{"formula": "Ag2MoBr6", "sg": "R-3, #148", "case": "free-standing 2D crystal, 1 monolayer", "xc": "optB86b-vdW+SOC", "work function [eV]": 5.97}
{"formula": "Pd5Zn2Si", "sg": "Pbam, #55", "case": "substitutional indium impurity at the zinc site (In_Zn), 1 of 8 replaced", "xc": "r²SCAN", "lattice parameter along the a axis [Å]": 5.467, "lattice constant b [Å]": 10.39, "c [Å]": 4.032, "⟨d⟩ from the doped site to its 10 NNs [Å]": 2.744, "atomic volume change ΔΩ/Ω0 [%]": 1.674}
{"formula": "Mg2Co2Ge", "sg": "C2/m", "case": "Zn substituting for Ge, 1 in 6", "xc": "DFT-LDA", "remark": "doubtful: it includes the strain energy of another functional's geometry", "ΔE_sub [eV]": 0.52}
{"formula": "TaMoGe2Si2", "sg": "Amm2", "xc": "r²SCAN", "lattice parameter along the a axis [Å]": 4.659, "lattice constant b [Å]": 4.671, "c [Å]": 8.135, "crystallographic density Dx [g/cm^3]": 8.972, "mean nearest-neighbor separation [Å]": 2.674, "mean Ta–neighbor distance (10 nearest neighbors) [Å]": 2.697}
{"formula": "Ni9CuSi2", "sg": "P4/mmm", "case": "neutral Cu vacancy, 48-atom cell", "xc": "r²SCAN", "DOS near EF (about ±0.4 eV) [states/eV per atom]": 0.775, "DOS spin polarization near EF [%]": -46.68, "total spin moment ms of the cell [Bohr magnetons]": 12, "largest local spin magnetic moment μ_spin [Bohr magnetons]": 0.672}
{"formula": "Sc4Pd2CuIn(10-10) surface", "sg": "R-3m, #166", "case": "film 6.8 angstroms in thickness", "xc": "HSE", "remark": "doubtful: it includes the strain energy of another functional's geometry", "surface energy γ [J/m2]": 1.39}
{"formula": "Hf2Ga2Al", "sg": "Fdd2", "xc": "GGA-PBEsol", "bulk modulus B [GPa]": 129}
{"formula": "Cu7In6(10-11) surface", "sg": "R-3m, #166", "case": "film 8.9 angstroms in thickness", "xc": "HSE", "work function [eV]": 4.19}
{"formula": "In3Ga4P2As5", "sg": "Cm, #8", "xc": "MACE-MPA-0 (machine-learned potential)", "bulk modulus B [GPa]": 61}
{"formula": "Ta5V3Mo4Os4", "sg": "P-43m, #215", "xc": "r²SCAN", "volume [Å^3/atom]": 15.4}
{"formula": "FeCo5", "sg": "P-62m", "case": "Pd substituting for Co (next to 10 Co and 2 Fe), 1 in 30", "xc": "GGA-PBEsol", "lattice parameter along the a axis [Å]": 4.284, "c [Å]": 4.020, "⟨d⟩ from the doped site to its 12 NNs [Å]": 2.515, "atomic volume change ΔΩ/Ω0 [%]": 1.388}
{"formula": "SrZrTeO6", "sg": "P312", "case": "neutral Li interstitial, 27-atom cell, from the pure elements", "xc": "DFT-LDA", "remark": "doubtful: it includes the strain energy of another functional's geometry", "ΔEf [eV]": -1.87}
{"formula": "Mg2PdO4", "sg": "Imma, #74", "case": "neutral magnesium vacancy defect (Vac_Mg) (4-fold site), supercell of 56 atoms", "xc": "HSE", "theoretical energy gap between occupied and unoccupied states [eV]": 1.266, "total spin moment ms of the cell [Bohr magnetons]": 2, "largest local spin magnetic moment μ_spin [Bohr magnetons]": 0.670}
{"formula": "Cs2ZnPo2", "sg": "C2/c, #15", "xc": "HSE", "theoretical maximum gap around the Fermi energy [eV]": 2.044, "theoretical energy gap between occupied and unoccupied states [eV]": 2.044}
{"formula": "LaRu2B2", "sg": "Fddd, #70", "expt.": "LaRu2B2 (LaRu2B2-type orthorhombic, F222): Debye temperature 343 K (ceramic, calorimetric, heat capacity)", "xc": "GGA-PBEsol", "Debye temperature derived from elastic moduli [K]": 363.1}
{"formula": "ordered SnS1.5Te0.5", "sg": "P3m1, #156", "case": "neutral tellurium vacancy defect (Vac_Te), supercell of 24 atoms", "xc": "rev-vdW-DF2", "DOS near EF (about ±0.4 eV) [states/eV per atom]": 0.334}